Calculated properties

With r2SCAN+rVV10, we obtain for the (102) surface of In2SnTe [I-42d] a surface energy of 0.52 J m⁻².
With the study of adsorption in BEEF-vdW (on RPBE's structures), we obtain for the (10-11) surface plane of Al3Ni4Si [R3, #146] (slab: large) a BEEF-vdW ensemble uncertainty in the Cl adsorption energy of 0.14 eV, a BEEF-vdW ensemble standard deviation of the OH adsorption energy of 0.20 eV and a BEEF-vdW ensemble uncertainty in the adsorption energy difference between Cl and OH of 0.09 eV.
Calculations on TiAlO3 [C2, #5] with r2SCAN+U yield a formation energy of -3.24 eV atom⁻¹.
With r2SCAN, we obtain for SrIr3Ge3 [I4/mmm] a shear modulus of 50 GPa and a Young's modulus (Y) of 129 GPa.
With r2SCAN, we obtain for Ti2GeO6 [Cc, #9] a volume of 13.3 Å^3/atom.
With r2SCAN, we obtain for the (001) surface of TlZr2S4 [P21/m] (another cut) a surface energy of 0.22 J m⁻².
Calculations on the (001) surface plane of Cu2AgSbSe4 [I-42m, #121] with r2SCAN yield an ionization energy of 5.10 eV.
Calculations on the (103) surface plane of Cu2Gd4O [I4/mmm, #139] with r2SCAN yield a WF of 2.66 eV.
In experiments on Nb3Sb (Pm-3n), the volume is 18.24 Å³/atom (diffraction). With r2SCAN, we obtain for Cr3Si-type Nb3Sb a volume of 18.4 Å^3/atom.
With r2SCAN, we obtain for Zr4Sb2O [I4/mmm, #139] a bulk modulus of 129 GPa.
With vdW-DF-cx, we obtain for IrSrBa [P2_1/m, #11] a volume of 38.7 Å^3/atom.
Calculations on Sr7Sn23Sb2O32 [P1] with HSE06 yield a volume of 19.0 Å^3/atom.